Computed values

Q: What does vdW-DF3-opt1 give for HfIr intermetallic in Pmma?
A: The volume is 17.2 Å³/atom.

Q: What does r²SCAN give for Mg2HgZnSeTe3 in Cm?
A: The mean electron mass is 0.10 m_e.

Q: What does r²SCAN give for Mg2Ge2P3Bi in C2?
A: The density is 4.200 g/cm³, the mean distance to the nearest neighbour is 2.434 Å, the lattice constant a is 12.42 Å, the lattice constant b is 5.877 Å, the lattice constant c is 6.052 Å and the β of the conventional cell is 117.5 °.

Q: What does PBEsol+DMFT give for Ta2NbN3 in Amm2?
A: The largest lasting moment of a d shell in the paramagnet is 0.000 μB, the largest instantaneous moment of a d shell is 1.569 μB and the mass enhancement of the quasiparticles is 1.029.

Task: estimate the LMBJ result for magnesium indium telluride (MgIn2Te4) in P-42m.
Answer: mean electron mass 0.19 m_e

Task: estimate the SOGGA11 result for cerium manganese silicide (CeMnSi) in P4/nmm.
Answer: density of states within about 0.4 eV of the Fermi level 1.764 states/eV per atom

Q: What does MACE-MPA-0 (machine-learned potential) give for Pb5SSe2Te2 in R3m?
A: The shear modulus (Hill average) is 21.45 GPa, the Young's modulus (Hill average) is 54.99 GPa, the elastic constant C11 is 68.87 GPa, the elastic constant C12 is 24.52 GPa, the elastic constant C13 is 32.80 GPa and the elastic constant C33 is 60.58 GPa.

Q: What does HSE give for Bi2AsN in P4/mmm?
A: The volume is 21.8 Å³/atom.

Q: What does GGA-PBEsol give for ordered Ge0.25Si0.75 in P-4m2 (-1.5% equibiaxial strain in (001))?
A: The lowest optical phonon at the zone centre (negative if imaginary) is 111.2 cm⁻¹, the mean lattice thermal conductivity at 300 K is 73.17 W/(m K), the lattice thermal conductivity across the c axis at 300 K is 74.91 W/(m K), the lattice thermal conductivity along the c axis at 300 K is 69.70 W/(m K) and the mean lattice thermal conductivity at 300 K with a single isotope of each element is 80.73 W/(m K).
As measured, Ge0.25Si0.75 (alloy, amorphous) has a thermal conductivity of 0.76 W/(m K) (298 K, sputtered film, out-of-plane).

Task: estimate the PET-OMAD-S (machine-learned potential) result for aluminum gallium antimonide (Al2GaSb3) in R3.
Answer: energy of formation -0.11 eV/atom

Q: What does GGA-PBEsol give for scandium tantalum vanadium oxide (Sc6TaVO2) in Fm-3m (remark: without LO-TO splitting)?
A: The top optical phonon is 424 cm-1.

Q: What does GGA-PBEsol give for AuO in I41/a?
A: The lowest optical phonon at the zone centre (negative if imaginary) is 43.91 cm⁻¹, the mean lattice thermal conductivity at 300 K is 7.894 W/(m K), the lattice thermal conductivity across the c axis at 300 K is 7.454 W/(m K), the lattice thermal conductivity along the c axis at 300 K is 8.775 W/(m K) and the mean lattice thermal conductivity at 300 K with a single isotope of each element is 7.904 W/(m K).

Q: What does SevenNet-l3i5 (machine-learned potential) give for lanthanum platinum aluminum germanide (LaPtAl4Ge2) in R-3m (constrained to the LaNiAl4Ge2 lattice) (remark: without LO-TO splitting)?
A: The top optical phonon is 284 cm-1.

Q: What does r²SCAN give for yttrium iron gallium carbide (YFe2Ga2C) in P4/mmm?
A: The lattice constant a is 3.828 Å, the lattice constant c is 5.500 Å, the density is 7.252 g/cm³ and the mean distance to the nearest neighbour is 2.225 Å.

Task: estimate the HSE result for barium antimonide (Ba2Sb) in I4/mmm (remark: doubtful).
Answer: density of states within about 0.2 eV of the Fermi level 0.387 states/eV per atom

Task: estimate the WC result for rubidium hydride (RbH) in R3m (constrained to the CsH lattice).
Answer: calculated band gap 2.75 eV
As measured, unstrained RbH (Fm-3m) has a band gap of 4.91 eV (powder, optical transmission).

Q: What does SevenNet-l3i5 (machine-learned potential) give for LiRuP2O6 in R3 (remark: doubtful: it relaxed to a cell whose proportions differ from the given one's by over 8%)?
A: The volume is 20.5 Å³/atom.

Q: What does WC give for wolframite-type ScNbO4 in P2/c?
A: The calculated band gap is 3.60 eV.
In the lab, ScNbO4 (P2/c) shows an optical gap of 4.8 eV (from a fit with excitons, not a Tauc plot, at room temperature, by diffuse reflectance, on a powder).

Task: estimate the N12 result for tin oxide (SnO2) in P21 (remark: doubtful: this method may have relaxed the cell to another structure than the given one).
Answer: volume 24.0 Å³/atom
Experiment gives SnO2 (P42/mnm) a volume of 11.92 Å³/atom (diffraction).

Q: What does PET-MAD-S 1.6 (machine-learned potential) give for ordered In0.2Al0.8N in Imm2 (-3% biaxial strain in (001), no Poisson relaxation)?
A: The energy relative to the unstrained cell is 28.55 meV/atom and the mean in-plane stress, positive in tension is -14.29 GPa.

Q: What does PBEsol+D3 give for Ba3NF3 in P21/m?
A: The energy of formation is -2.94 eV/atom.

Q: What does GGA-PBEsol give for calcium vanadium oxide (CaV2O5) in Pmmn?
A: The net moment is 0.00 μB/atom.

Task: estimate the GGA-PBEsol result for PtCu2In in P4/mmm.
Answer: lowest optical phonon at the zone centre (negative if imaginary) 103.7 cm⁻¹, resistivity from phonons at 300 K (in the basal plane) 7.825 μΩ cm, resistivity from phonons at 300 K (along c) 14.19 μΩ cm, electron-phonon coupling constant λ 0.342 and electrons' mean free path at 300 K 11.45 nm

Q: What does HSE give for WRuRhPt intermetallic in Pmmm (remark: doubtful: it includes the strain energy of another functional's geometry)?
A: The energy of formation is -0.24 eV/atom.